Relaxed structures from a DFT study of Ba on Ta's site in LiTaO3 (R3c)

They can include metastable forms and reference structures, such as a clean host or a free molecule. Learned potentials proposed many of the starting structures, and made any amorphous part.

A periodic cell (BaLi38O114Ta37, charge -3), relaxed in r2SCAN:
190
Lattice="7.706 10.3812 4.6005 12.8434 -1.483 -4.6005 -5.1374 11.8642 -4.6005" pbc="T T T"
Li 7.712 10.382 -8.921
O 8.488 8.861 -7.658
O 6.007 10.47 -7.657
O 8.64 11.814 -7.657
Li 5.174 8.898 -6.865
Li 10.266 8.922 -6.865
Li 7.696 13.32 -6.865
Ta 10.271 5.942 -6.17
Ta 2.588 10.384 -6.168
Ta 10.278 14.817 -6.169
Ba 7.714 10.383 -5.712
O 12.212 3.001 -5.209
O 9.264 4.623 -5.2
O 6.747 5.68 -5.203
O 11.918 5.701 -5.21
O 9.658 7.476 -5.207
O 1.555 9.081 -5.208
O 4.223 10.149 -5.207
O -0.93 10.175 -5.208
O 1.95 11.918 -5.201
O 12.265 11.897 -5.203
O 6.707 12.457 -5.153
O 9.257 13.52 -5.206
O 4.125 13.567 -5.201
O 11.924 14.604 -5.201
O 9.663 16.364 -5.21
O 11.855 17.969 -5.207
O 4.236 7.339 -5.131
O 6.422 8.473 -5.148
O 12.087 8.889 -5.128
O 10.013 10.218 -5.149
O 6.816 14.917 -5.128
Li 10.287 2.969 -4.517
Li 7.764 7.284 -4.547
Li 12.903 7.31 -4.491
Li 2.465 7.422 -4.47
Li 0.006 11.855 -4.516
Li 5.008 11.888 -4.545
Li 10.369 11.974 -4.548
Li 12.843 16.317 -4.516
Li 7.775 16.413 -4.489
Ta 10.284 -0.005 -3.858
Ta 7.706 4.422 -3.857
Ta 12.858 4.441 -3.865
Ta 5.131 8.812 -3.858
Ta -0.005 8.892 -3.865
Ta 10.361 8.93 -3.859
Ta -2.569 13.346 -3.858
Ta 2.554 13.365 -3.856
Ta 7.645 13.402 -3.858
Ta 12.876 13.354 -3.857
Ta 10.282 17.808 -3.865
Ta 15.421 17.802 -3.858
O 8.625 8.72 -2.985
O 5.816 10.422 -2.985
O 8.694 12.003 -2.985
O 8.604 -0.18 -2.909
O 5.82 1.537 -2.905
O 10.913 1.578 -2.92
O 3.586 3.113 -2.922
O 13.857 3.113 -2.91
O 8.713 3.154 -2.885
O 6.052 4.251 -2.906
O 11.194 4.256 -2.926
O 3.194 5.932 -2.868
O 8.325 6.012 -2.939
O 13.531 5.958 -2.905
O 11.364 7.507 -2.894
O 0.968 7.554 -2.902
O 3.394 8.65 -2.899
O -1.656 8.693 -2.912
O 13.826 8.698 -2.863
O 0.665 10.429 -2.927
O 16.071 10.443 -2.923
O -1.513 12.011 -2.918
O 3.62 12.034 -2.939
O 13.852 12.009 -2.906
O 0.952 13.129 -2.886
O 11.19 13.097 -2.94
O 16.317 13.166 -2.906
O -1.881 14.89 -2.911
O 3.233 14.884 -2.906
O 13.471 14.861 -2.887
O 8.375 14.982 -2.894
O 0.997 16.441 -2.905
O 16.412 16.434 -2.909
O 6.113 16.518 -2.863
O 11.277 16.459 -2.929
O 3.479 17.589 -2.922
O 8.633 17.633 -2.905
O 13.736 17.555 -2.919
O 10.933 19.339 -2.912
O 6.029 7.547 -2.713
O 11.008 10.34 -2.713
O 6.098 13.255 -2.716
Li 10.273 5.934 -2.262
Li 2.578 10.383 -2.264
Li 10.284 14.821 -2.265
Li 7.745 1.502 -2.231
Li 0 5.913 -2.243
Li 5.107 5.89 -2.196
Li 15.435 5.937 -2.241
Li 7.712 10.381 -2.2
Li 12.903 10.371 -2.194
Li 0.006 14.789 -2.231
Li 15.383 14.849 -2.231
Li 5.125 14.882 -2.195
Li 7.697 19.292 -2.243
Ta 0.033 2.958 -1.558
Ta 5.141 2.957 -1.567
Ta 2.578 7.419 -1.564
Ta 7.697 7.42 -1.578
Ta 12.844 7.415 -1.567
Ta 17.98 7.442 -1.558
Ta 10.285 11.848 -1.579
Ta 5.155 11.875 -1.579
Ta 15.427 11.867 -1.567
Ta 2.569 16.319 -1.567
Ta 7.716 16.309 -1.566
Ta 5.124 20.743 -1.557
Ta 10.354 2.972 -1.523
Ta -0.024 11.797 -1.524
Ta 12.807 16.371 -1.525
O 1.715 2.782 -0.678
O 17.292 8.988 -0.678
O 4.129 19.374 -0.678
O 1.952 0.048 -0.625
O 4.175 1.627 -0.638
O 6.79 2.772 -0.595
O 4.514 4.506 -0.617
O 9.617 4.539 -0.638
O 1.55 6.076 -0.612
O 6.752 6.093 -0.562
O 11.866 6.103 -0.571
O 4.207 7.185 -0.585
O 9.368 7.234 -0.632
O 14.522 7.195 -0.614
O 1.931 8.924 -0.573
O 12.235 8.944 -0.586
O 7.082 8.96 -0.612
O 4.159 10.521 -0.631
O 9.259 10.547 -0.612
O 14.401 10.55 -0.616
O 19.543 10.56 -0.624
O 6.796 11.639 -0.613
O 1.7 11.653 -0.638
O 11.907 11.694 -0.563
O 17.063 11.695 -0.639
O 4.479 13.358 -0.563
O 9.61 13.389 -0.631
O 14.763 13.388 -0.595
O 1.584 14.984 -0.594
O 6.695 15.017 -0.586
O 11.819 14.951 -0.638
O 4.222 16.09 -0.617
O 9.339 16.117 -0.572
O 1.899 17.822 -0.64
O 7.065 17.872 -0.613
O 1.643 20.538 -0.625
Li 7.733 4.447 0.047
Li 2.589 4.453 0.04
Li 5.144 8.885 0.047
Li 10.292 8.903 0.047
Li 15.406 8.907 0.04
Li 2.565 13.33 0.047
Li 7.7 13.353 0.047
Li 12.839 13.364 0.047
Li 5.141 17.781 0.039
Ta 10.269 5.937 0.719
Ta 2.586 10.389 0.72
Ta 7.712 10.381 0.744
Ta 5.136 14.821 0.75
Ta 10.28 14.816 0.718
Ta 5.156 5.93 0.751
Ta 12.845 10.392 0.751
O 3.504 5.728 1.7
O 5.791 7.466 1.686
O 10.92 7.484 1.664
O 3.598 9.052 1.664
O 8.708 9.051 1.687
O 13.847 9.064 1.7
O 6.061 10.184 1.686
O 11.197 10.176 1.686
O 8.365 11.91 1.686
O 6.147 13.503 1.686
O 8.617 14.609 1.664
O 5.785 16.353 1.699
Li 7.704 7.408 2.368
Li 5.142 11.874 2.369
Li 10.29 11.86 2.368

A periodic cell (BaLi38O114Ta37, charge -1), relaxed in r2SCAN:
190
Lattice="7.706 10.3812 4.6005 12.8434 -1.483 -4.6005 -5.1374 11.8642 -4.6005" pbc="T T T"
Li 7.707 10.375 -8.939
O 8.561 8.842 -7.713
O 6.003 10.464 -7.737
O 8.636 11.688 -7.58
Li 10.282 8.945 -6.838
Li 7.683 13.167 -6.816
Ta 2.514 10.404 -6.278
Ta 10.315 5.928 -6.187
Ta 10.286 14.797 -6.199
Ba 7.431 9.951 -5.768
O 4.266 10.242 -5.263
O 12.213 3.002 -5.22
O 9.278 4.648 -5.197
O 6.767 5.657 -5.242
O 11.96 5.685 -5.231
O 4.351 7.462 -5.15
O 9.697 7.476 -5.234
O 12.023 8.966 -5.155
O 1.612 9.078 -5.219
O -0.911 10.161 -5.225
O 9.761 10.201 -5.15
O 1.954 11.914 -5.232
O 12.244 11.902 -5.209
O 6.891 12.232 -5.174
O 4.146 13.546 -5.209
O 9.297 13.537 -5.182
O 11.942 14.61 -5.237
O 9.682 16.369 -5.238
O 11.906 18.015 -5.154
O 6.797 14.791 -5.149
Li 8.013 6.993 -4.583
Li 10.323 11.924 -4.624
Li 12.839 16.296 -4.59
Li 10.289 2.979 -4.548
Li 2.455 7.342 -4.549
Li 12.86 7.341 -4.511
Li 0 11.856 -4.53
Li 5.106 11.992 -4.518
Li 7.772 16.325 -4.527
O 6.586 8.108 -4.146
Ta 10.277 0.024 -3.892
Ta 7.692 4.382 -3.867
Ta 12.848 4.415 -3.851
Ta 0.019 8.89 -3.887
Ta 4.808 9.016 -3.916
Ta 10.364 8.987 -3.882
Ta 7.676 13.323 -3.892
Ta 2.566 13.354 -3.874
Ta 12.867 13.373 -3.878
Ta 10.238 17.799 -3.909
Ta 15.489 17.773 -3.9
Ta -2.619 13.31 -3.838
Li 12.789 19.213 -3.364
O 5.768 10.421 -2.985
O 1.019 16.464 -2.952
O 10.904 19.357 -2.967
O 8.597 -0.17 -2.949
O 5.82 1.524 -2.91
O 10.926 1.553 -2.909
O 3.594 3.121 -2.923
O 8.716 3.125 -2.904
O 13.845 3.093 -2.898
O 6.052 4.237 -2.922
O 11.186 4.246 -2.934
O 13.521 5.939 -2.915
O 3.204 5.987 -2.915
O 8.319 5.999 -2.947
O 1.006 7.549 -2.914
O 11.36 7.507 -2.92
O 6.052 7.587 -2.866
O -1.62 8.678 -2.93
O 8.725 8.717 -2.875
O 13.818 8.69 -2.88
O 0.662 10.429 -2.935
O 16.069 10.426 -2.93
O -1.517 12.01 -2.908
O 3.595 12.024 -2.937
O 8.724 11.999 -2.925
O 13.863 12.034 -2.928
O 0.949 13.138 -2.903
O 11.21 13.141 -2.926
O 16.329 13.162 -2.916
O -1.904 14.88 -2.928
O 3.235 14.873 -2.921
O 8.375 14.941 -2.915
O 13.469 14.917 -2.93
O 16.442 16.418 -2.924
O 6.122 16.464 -2.868
O 11.309 16.513 -2.928
O 3.496 17.583 -2.942
O 8.624 17.606 -2.921
O 3.338 8.768 -2.841
O 11.046 10.401 -2.778
O 6.075 13.194 -2.807
O 13.848 17.675 -2.817
Li -0.011 5.902 -2.263
Li 10.303 5.913 -2.295
Li 15.411 5.929 -2.267
Li 0.006 14.808 -2.268
Li 10.291 14.848 -2.281
Li 15.389 14.854 -2.253
Li 7.683 19.252 -2.253
Li 7.741 1.497 -2.236
Li 5.093 5.844 -2.244
Li 7.695 10.359 -2.206
Li 12.921 10.377 -2.238
Li 2.515 10.455 -2.172
Li 5.134 14.836 -2.22
Ta 5.142 2.926 -1.559
Ta 0.03 2.958 -1.57
Ta 7.825 7.425 -1.55
Ta 12.815 7.405 -1.592
Ta 18.002 7.439 -1.637
Ta -0.006 11.835 -1.558
Ta 5.15 11.872 -1.577
Ta 10.283 11.865 -1.599
Ta 15.428 11.859 -1.598
Ta 2.585 16.311 -1.585
Ta 7.731 16.262 -1.582
Ta 12.827 16.385 -1.563
Ta 5.146 20.741 -1.579
Ta 10.334 2.973 -1.543
Ta 2.528 7.363 -1.528
O 4.235 7.202 -0.668
O 14.519 7.186 -0.65
O 17.31 8.96 -0.699
O 17.072 11.69 -0.665
O 4.151 19.354 -0.717
O 1.96 0.034 -0.634
O 4.17 1.62 -0.631
O 1.688 2.748 -0.649
O 6.803 2.769 -0.612
O 4.513 4.5 -0.639
O 9.625 4.537 -0.647
O 1.584 6.025 -0.589
O 6.732 6.13 -0.649
O 11.874 6.07 -0.587
O 9.419 7.236 -0.601
O 1.911 8.897 -0.57
O 7.092 8.946 -0.64
O 12.23 8.936 -0.6
O 4.15 10.519 -0.637
O 9.296 10.549 -0.607
O 14.407 10.541 -0.637
O 19.543 10.563 -0.645
O 1.698 11.639 -0.646
O 6.803 11.631 -0.639
O 11.933 11.7 -0.577
O 4.482 13.367 -0.586
O 9.648 13.397 -0.618
O 14.769 13.375 -0.606
O 1.583 14.99 -0.621
O 6.709 14.983 -0.599
O 11.845 15.019 -0.623
O 4.233 16.091 -0.63
O 9.365 16.096 -0.606
O 1.904 17.817 -0.649
O 7.11 17.85 -0.63
O 1.623 20.529 -0.611
Li 15.413 8.885 -0.063
Li 2.608 4.391 0.047
Li 7.727 4.458 0.022
Li 5.156 8.884 -0.013
Li 2.559 13.334 0.021
Li 7.714 13.34 0.044
Li 12.84 13.387 0.04
Li 5.192 17.764 0.008
Li 10.325 8.909 0.066
Ta 5.154 5.924 0.708
Ta 10.311 5.9 0.741
Ta 2.58 10.373 0.715
Ta 7.74 10.382 0.72
Ta 12.826 10.425 0.698
Ta 5.142 14.816 0.736
Ta 10.289 14.815 0.72
O 5.806 7.464 1.645
O 3.591 9.025 1.645
O 3.515 5.734 1.671
O 10.946 7.458 1.665
O 8.72 9.045 1.673
O 13.828 9.06 1.688
O 6.077 10.192 1.657
O 11.202 10.164 1.667
O 8.373 11.912 1.669
O 6.158 13.499 1.67
O 8.638 14.623 1.675
O 5.804 16.345 1.683
Li 7.722 7.393 2.334
Li 5.156 11.873 2.347
Li 10.293 11.856 2.383

A periodic cell (BaLi38O114Ta37, charge +1), relaxed in r2SCAN with forces of up to 0.11 eV/Å left:
190
Lattice="7.706 10.3812 4.6005 12.8434 -1.483 -4.6005 -5.1374 11.8642 -4.6005" pbc="T T T"
Li 7.705 10.364 -8.932
O 8.466 8.846 -7.712
O 6.064 10.498 -7.587
O 8.633 11.786 -7.585
Li 5.183 8.863 -7.148
Li 7.675 13.29 -6.822
Ta 10.287 5.87 -6.259
Ta 2.596 10.411 -6.183
Ta 10.265 14.876 -6.184
Ba 7.887 10.203 -5.721
O 6.081 8.381 -5.355
O 6.812 5.674 -5.269
O 9.518 7.486 -5.308
O 4.82 7.578 -5.306
O 12.233 11.916 -5.251
O 12.202 3.038 -5.219
O 9.278 4.621 -5.231
O 11.896 5.759 -5.219
O 11.885 8.934 -5.179
O 1.573 9.08 -5.22
O -0.964 10.199 -5.191
O 1.92 11.934 -5.23
O 4.111 13.554 -5.21
O 9.216 13.599 -5.217
O 11.899 14.625 -5.197
O 9.658 16.423 -5.22
O 11.846 17.999 -5.214
O 4.191 10.212 -5.126
O 6.831 12.273 -5.149
O 6.762 14.847 -5.144
Li 12.86 16.362 -4.723
Li -0.006 11.883 -4.6
Li 5.046 11.953 -4.589
Li 10.407 12.327 -4.595
Li 10.28 2.954 -4.523
Li 7.594 7.217 -4.457
Li 12.952 7.358 -4.545
Li 7.762 16.381 -4.524
Li 2.403 7.441 -4.437
O 10.116 10.544 -4.268
Ta 12.884 13.266 -3.956
Ta 15.447 17.763 -3.952
Ta 7.698 4.415 -3.868
Ta 12.804 4.457 -3.856
Ta 10.309 8.567 -3.949
Ta 0.003 8.873 -3.926
Ta -2.616 13.397 -3.862
Ta 2.535 13.354 -3.878
Ta 7.593 13.403 -3.88
Ta 10.286 17.823 -3.856
Ta 10.319 -0.012 -3.833
Ta 5.031 9.021 -3.687
O 8.57 8.684 -3.065
O 5.76 1.562 -2.96
O 8.301 6.013 -2.958
O -1.645 8.662 -2.956
Li -2.508 10.34 -3.031
O 10.85 10.388 -2.977
O 11.204 13.125 -2.959
O 16.432 16.413 -2.978
O 13.759 17.504 -3.04
O 3.485 17.589 -2.959
O 8.616 -0.186 -2.91
O 10.914 1.581 -2.904
O 8.698 3.138 -2.907
O 3.576 3.172 -2.949
O 13.832 3.16 -2.911
O 6.049 4.269 -2.929
O 11.162 4.271 -2.93
O 13.495 5.996 -2.92
O 3.242 6.065 -2.945
O 0.997 7.574 -2.921
O 13.759 8.685 -2.926
O 3.372 8.751 -2.902
O 0.611 10.437 -2.931
O 16.057 10.447 -2.93
O 5.889 10.502 -2.941
O -1.626 12.036 -2.855
O 3.59 12.038 -2.932
O 13.86 11.999 -2.946
O 8.647 12.126 -2.872
O 0.906 13.11 -2.915
O 16.336 13.164 -2.904
O 13.575 14.805 -2.945
O -1.911 14.923 -2.914
O 3.213 14.883 -2.942
O 8.367 15.002 -2.921
O 0.989 16.466 -2.947
O 6.117 16.537 -2.882
O 11.287 16.504 -2.879
O 8.642 17.654 -2.912
O 10.949 19.352 -2.899
O 11.265 7.447 -2.847
O 6.05 7.646 -2.832
O 6.019 13.278 -2.776
Li 7.708 1.5 -2.263
Li 15.441 5.947 -2.26
Li -0.008 14.816 -2.328
Li 5.111 14.932 -2.258
Li 10.259 14.887 -2.302
Li 7.693 19.295 -2.282
Li 0.011 5.927 -2.246
Li 5.133 5.944 -2.24
Li 10.215 5.855 -2.184
Li 7.775 10.416 -2.162
Li 12.928 10.382 -2.225
Li 2.511 10.453 -2.217
Li 15.492 14.808 -2.242
Ta 12.954 16.149 -1.748
Ta 0.007 2.979 -1.564
Ta 5.122 2.981 -1.574
Ta 7.698 7.443 -1.578
Ta 17.985 7.456 -1.577
Ta -0.043 11.783 -1.594
Ta 5.129 11.943 -1.554
Ta 15.444 11.871 -1.559
Ta 10.215 11.983 -1.557
Ta 2.581 16.315 -1.624
Ta 7.721 16.301 -1.599
Ta 5.122 20.791 -1.618
Ta 10.297 2.978 -1.545
Ta 2.538 7.407 -1.524
Ta 12.902 7.413 -1.54
O 1.682 2.798 -0.659
O 9.614 4.562 -0.662
O 9.354 7.256 -0.654
O 12.192 8.973 -0.672
O 17.329 8.994 -0.653
O 11.887 11.653 -0.683
O 1.906 17.836 -0.72
O 4.148 19.394 -0.724
O 1.642 20.552 -0.653
O 1.946 0.052 -0.613
O 4.148 1.657 -0.64
O 6.77 2.775 -0.619
O 4.482 4.532 -0.64
O 1.547 6.089 -0.611
O 6.707 6.125 -0.626
O 11.877 6.114 -0.583
O 4.203 7.232 -0.619
O 14.529 7.261 -0.588
O 1.917 8.95 -0.606
O 7.084 8.999 -0.646
O 14.399 10.549 -0.635
O 4.127 10.557 -0.646
O 9.259 10.59 -0.649
O 19.551 10.58 -0.612
O 1.622 11.64 -0.636
O 6.768 11.698 -0.601
O 17.061 11.685 -0.629
O 4.437 13.396 -0.558
O 14.752 13.392 -0.616
O 9.612 13.475 -0.608
O 1.575 14.983 -0.645
O 6.7 15.022 -0.6
O 11.841 15.062 -0.644
O 4.22 16.098 -0.64
O 9.359 16.166 -0.597
O 7.071 17.886 -0.648
Li 5.155 17.798 -0.07
Li 7.717 4.465 -0.002
Li 10.277 8.934 0.018
Li 15.446 8.954 0.045
Li 2.543 13.323 0.047
Li 2.575 4.461 0.051
Li 5.144 8.915 0.072
Li 12.823 13.349 0.064
Li 7.689 13.391 0.077
Ta 5.139 5.948 0.723
Ta 10.282 5.958 0.709
Ta 2.581 10.399 0.723
Ta 7.7 10.424 0.731
Ta 12.843 10.394 0.71
Ta 5.127 14.823 0.717
Ta 10.278 14.905 0.742
O 10.925 7.51 1.634
O 11.185 10.2 1.65
O 3.492 5.762 1.682
O 5.777 7.487 1.656
O 3.573 9.072 1.663
O 8.699 9.083 1.656
O 13.836 9.086 1.687
O 6.053 10.206 1.665
O 8.363 11.953 1.67
O 6.155 13.53 1.672
O 8.644 14.672 1.69
O 5.81 16.356 1.687
Li 7.701 7.425 2.3
Li 5.138 11.883 2.386
Li 10.288 11.899 2.355

A periodic cell (BaLi38O114Ta37, charge +3), relaxed in r2SCAN with forces of up to 0.10 eV/Å left:
190
Lattice="7.706 10.3812 4.6005 12.8434 -1.483 -4.6005 -5.1374 11.8642 -4.6005" pbc="T T T"
Li 7.705 10.376 -8.899
O 8.428 8.858 -7.554
O 6.031 10.508 -7.555
O 8.658 11.759 -7.555
Li 5.177 8.844 -7.112
Li 10.296 8.951 -7.11
Li 7.643 13.33 -7.114
Ta 10.263 5.946 -6.103
Ta 2.593 10.374 -6.103
Ta 10.262 14.803 -6.103
Ba 7.706 10.376 -5.693
O 4.856 7.577 -5.27
O 6.121 8.372 -5.307
O 11.556 9.306 -5.269
O 10.234 10.004 -5.306
O 6.764 12.752 -5.307
O 6.707 14.244 -5.269
O 12.221 3.004 -5.174
O 9.287 4.585 -5.159
O 6.821 5.694 -5.243
O -0.935 10.151 -5.174
O 1.901 11.901 -5.159
O 12.202 11.949 -5.243
O 4.095 13.481 -5.243
O 11.929 14.64 -5.159
O 11.832 17.971 -5.174
O 11.916 5.72 -5.143
O 9.594 7.441 -5.09
O 1.569 9.055 -5.143
O 4.222 10.208 -5.09
O 9.303 13.477 -5.089
O 9.631 16.35 -5.143
Li 10.293 2.884 -4.712
Li -0.074 11.88 -4.712
Li 12.9 16.36 -4.712
Li 7.672 7.254 -4.454
Li 10.425 11.907 -4.452
Li 5.02 11.965 -4.452
Li 12.941 7.236 -4.37
Li 2.367 7.408 -4.37
Li 7.804 16.482 -4.37
Ta 10.242 -0.057 -3.862
Ta 7.633 4.472 -3.914
Ta 12.853 13.264 -3.914
Ta -2.597 13.393 -3.862
Ta 2.63 13.388 -3.914
Ta 15.471 17.789 -3.862
Ta 12.842 4.418 -3.819
Ta -0.022 8.905 -3.818
Ta 10.296 17.802 -3.819
Ta 10.249 8.759 -3.646
Ta 5.034 8.98 -3.646
Ta 7.833 13.386 -3.646
O 10.843 1.585 -3.012
O 8.499 8.756 -2.97
O 5.907 10.498 -2.97
O 8.711 11.871 -2.97
O -1.476 12.053 -3.011
O 13.749 17.488 -3.012
O 8.585 -0.224 -2.878
O 5.776 1.526 -2.894
O 8.59 3.081 -2.903
O 3.59 3.154 -2.929
O 6.027 4.271 -2.925
O 13.52 5.948 -2.869
O 3.197 6.023 -2.919
O 8.285 5.999 -2.911
O 11.314 7.453 -2.871
O 0.965 7.555 -2.869
O 13.729 8.648 -2.919
O 3.371 8.713 -2.869
O 16.018 10.421 -2.93
O 13.832 11.974 -2.925
O 3.626 12.062 -2.91
O 11.206 13.065 -2.911
O 16.334 13.129 -2.894
O 0.946 13.257 -2.903
O 13.581 14.789 -2.904
O -1.913 14.913 -2.879
O 3.259 14.882 -2.925
O 8.435 14.96 -2.868
O 16.445 16.437 -2.879
O 1.008 16.471 -2.895
O 6.192 16.456 -2.921
O 3.51 17.551 -2.929
O 8.633 17.624 -2.868
O 13.826 3.109 -2.833
O 11.198 4.227 -2.834
O 6.039 7.619 -2.762
O -1.647 8.709 -2.832
O 10.926 10.31 -2.762
O 0.635 10.425 -2.836
O 6.152 13.197 -2.762
O 11.284 16.474 -2.835
O 10.938 19.309 -2.833
Li 7.617 1.4 -2.271
Li 15.521 14.786 -2.272
Li -0.023 14.939 -2.272
Li -0.027 5.905 -2.212
Li 5.078 5.923 -2.206
Li 10.256 5.883 -2.172
Li 15.444 5.913 -2.212
Li 12.875 10.327 -2.206
Li 2.54 10.412 -2.171
Li 10.321 14.829 -2.171
Li 5.163 14.876 -2.206
Li 7.7 19.307 -2.211
Li 7.705 10.375 -2.043
Ta 10.089 2.964 -1.741
Ta 0.096 12.016 -1.742
Ta 12.932 16.145 -1.742
Ta 5.135 2.984 -1.554
Ta 15.391 11.844 -1.554
Ta 2.59 16.297 -1.554
Ta 0.002 2.938 -1.541
Ta 2.523 7.369 -1.497
Ta 7.659 7.38 -1.498
Ta 12.9 7.391 -1.497
Ta 17.998 7.421 -1.541
Ta 10.323 11.832 -1.498
Ta 5.135 11.912 -1.498
Ta 7.693 16.366 -1.497
Ta 5.117 20.766 -1.541
O 4.136 1.666 -0.657
O 17.033 11.638 -0.658
O 1.949 17.822 -0.658
O 1.934 0.035 -0.585
O 1.685 2.786 -0.632
O 6.796 2.78 -0.606
O 4.489 4.517 -0.595
O 9.689 4.454 -0.62
O 1.559 6.043 -0.554
O 6.71 6.078 -0.552
O 11.875 6.07 -0.578
O 4.188 7.197 -0.578
O 9.366 7.189 -0.635
O 14.53 7.218 -0.554
O 1.891 8.916 -0.577
O 7.074 8.944 -0.57
O 12.217 8.919 -0.579
O 17.289 8.955 -0.632
O 4.116 10.531 -0.635
O 9.261 10.544 -0.569
O 14.388 10.518 -0.595
O 19.547 10.547 -0.584
O 1.585 11.617 -0.62
O 6.782 11.638 -0.569
O 11.926 11.661 -0.552
O 4.481 13.387 -0.552
O 9.636 13.406 -0.635
O 14.738 13.385 -0.607
O 1.583 14.96 -0.607
O 6.712 15.01 -0.579
O 11.841 15.055 -0.62
O 4.241 16.091 -0.595
O 9.349 16.14 -0.576
O 7.028 17.864 -0.554
O 4.144 19.384 -0.632
O 1.636 20.544 -0.584
Li 2.586 4.425 0.091
Li 7.716 4.46 0.108
Li 5.13 8.885 0.114
Li 10.283 8.89 0.114
Li 15.418 8.916 0.092
Li 2.578 13.323 0.108
Li 12.822 13.341 0.108
Li 7.703 13.351 0.115
Li 5.112 17.783 0.091
Ta 5.104 5.921 0.785
Ta 10.299 5.929 0.751
Ta 12.864 10.349 0.785
Ta 2.558 10.352 0.751
Ta 7.705 10.375 0.798
Ta 10.259 14.844 0.751
Ta 5.149 14.855 0.785
O 5.765 7.464 1.71
O 10.922 7.452 1.693
O 8.705 9.033 1.714
O 3.565 9.051 1.693
O 6.043 10.182 1.715
O 11.198 10.15 1.71
O 8.369 11.912 1.714
O 6.155 13.513 1.71
O 8.629 14.623 1.694
O 3.482 5.72 1.756
O 13.85 9.045 1.756
O 5.786 16.362 1.755
Li 7.707 7.372 2.366
Li 5.104 11.875 2.366
Li 10.305 11.878 2.366
